First-principles data

formula & space group & system & theory & remark & result & lab value \\
\hline
rock-salt SrO & Fm-3m & - & r2SCAN0 & - & elastic constant C33 191 GPa; elastic constant C44 57.6 GPa; elastic constant C66 57.6 GPa & C44 = 55.87 GPa (rock salt, 298 K) \\
diamond-cubic Ge & Fd-3m & - & HSEsol & of the electrons alone, at long wavelengths & refractive index n 3.92; birefringence δ 0.000 & refractive index = 4 (rounded) \\
C15 ScAl2 & Fd-3m & - & DFT (LDA) & - & formation energy -0.51 eV/atom & formation enthalpy = -0.4892 eV/atom (reaction calorimetry) \\
orthorhombic Ni₄B₃ & - & - & HSE06+D3 & - & V/N 7.9 Å3/atom & volume = 8.36 Å³/atom (diffraction) \\
epsilon-TeI₄ & - & - & vdW-DF-cx & - & formation energy -0.09 eV/atom & TeI4 (phase not stated): formation enthalpy = -45.18 kJ/mol (298.15 K, vapour pressure) \\
orthorhombic Ba₃Gd₂P₄S₁₆ & Pbcn & - & r2SCAN0 & - & V/N 25.6 Å3/atom & volume = 24.87 Å³/atom (293 K, diffraction) \\
orthorhombic PbHfO₃ & Pbam & - & BEEF-vdW & - & lattice parameter a 5.923 Å; b lattice parameter 11.840 Å; lattice constant c 8.286 Å & a = 5.858, b = 11.722, c = 8.225 Å (diffraction, on the paper's own axes) \\
zircon-type NdVO₄ & - & - & r2SCAN0 & - & formation energy -3.31 eV/atom & - \\
chalcopyrite ZnSnAs₂ & I4̄2d & - & B3LYP & - & calculated E_g 0.53 eV & band gap = 0.7 eV \\
C15 GdRh₂ & - & - & vdW-DF2 & - & lattice parameter a 7.784 Å & a = 7.514 Å (MgCu2 type, Gd-rich sample) \\
pyrite FeS₂ & Pa3̄ & - & DFT-PBEsol & - & V/N 12.6 Å3/atom & volume = 13.25 Å³/atom (295 K, diffraction) \\
rock-salt RbCl & Fm3̄m & lattice parameters and atomic positions from r2SCAN+rVV10 & G0W0 from r2SCAN & - & calculated E_g^dir 8.33 eV & band gap = 8.3 eV \\
monoclinic Cu₂O(SO₄) & C2/m & - & rVV10 & - & calculated E_g 0.37 eV & - \\
tetragonal Tl₆SeI₄ & P4/mnc & - & DFT-PBEsol & - & V/N 35.8 Å3/atom & volume = 37.04 Å³/atom (diffraction) \\
scheelite SrWO₄ & - & - & DFT-PBEsol & - & NAC-corrected ω_max at Γ 915 1/cm & - \\
orthopyroxene MnGeO₃ & - & - & BLYP & - & V/N 13.2 Å3/atom & volume = 12.07 Å³/atom (diffraction) \\
Tl-2212 (Tl₂Ba₂CaCu₂O₈) & - & - & vdW-DF-cx & - & V/N 14.6 Å3/atom & volume = 14.52 Å³/atom (diffraction) \\
MnSO4 & Cmcm & - & r2SCAN+D3 & D3 may have made this false & V/N 11.8 Å3/atom & volume = 12.09 Å³/atom (diffraction) \\
A15 V₃Ga & - & - & BLYP & - & spin magnetic moment of V 0.12 Bohr magnetons & - \\
C14 HfAl₂ & - & - & r2SCAN+D4 & - & lattice parameter a 5.221 Å; lattice constant c 8.625 Å & a = 5.241, c = 8.674 Å (powder X-ray diffraction) \\
sursassite Mn₂Al₃Si₃O₁₁(OH)₃ & - & - & DFT (r2SCAN) & - & spin magnetic moment of Mn 4.25 Bohr magnetons & - \\
orthorhombic BiTaO₄ & Pnna & - & r2SCAN+D4 & - & lattice parameter a 5.644 Å; b lattice parameter 11.764 Å; lattice constant c 4.969 Å & a = 5.638, b = 11.773, c = 4.961 Å (diffraction, on the paper's own axes) \\
tetragonal HgIn₂Se₄ & I4̄ & - & r2SCANh & - & calculated E_g^dir 1.56 eV & band gap = 1.58 eV (experimental column of Table 2) \\
fluorite CeO₂ & - & - & vdW-DF2 & - & zone-center TO phonon frequency 247 1/cm & zone-centre TO phonon = 275 cm⁻¹ (fluorite) \\
ThOTe & P4/nmm & - & r2SCAN0 & it relaxed far from the starting structure & V/N 24.2 Å3/atom & volume = 21.47 Å³/atom (diffraction) \\
3R-CuAlO₂ & - & - & DFT (r2SCAN) & - & static ε_r 9.1 & static permittivity = 5.5 (single crystal, along c, polarized infrared reflectance) \\
EuO & Fm-3m & - & r2SCAN+rVV10 & - & V/N 15.8 Å3/atom & volume = 17.01 Å³/atom (diffraction) \\
stibnite Sb2S3 & Pnma & - & optB88-vdW & - & formation energy -0.33 eV/atom & formation enthalpy = -36 kcal/mol, or -0.312 eV/atom (298 K) \\
α-Sb₂Te₃ & - & - & r2SCAN+rVV10 & - & lattice parameter a 4.284 Å; lattice constant c 31.000 Å & a = 4.25 Å \\
tetragonal CdSiP₂ & I4̄2d & - & DFT-PBE & - & calculated E_g^dir 1.42 eV & smallest direct gap = 2.65 eV (chalcopyrite, 293 K, thermoreflectance) \\
full-Heusler Fe₂VSn & - & - & hybrid DFT (HSE06) & - & formation energy 0.06 eV/atom & - \\
skutterudite CoAs₃ & - & - & rVV10 & - & compression modulus 104 GPa & bulk modulus = 101 GPa (skutterudite) \\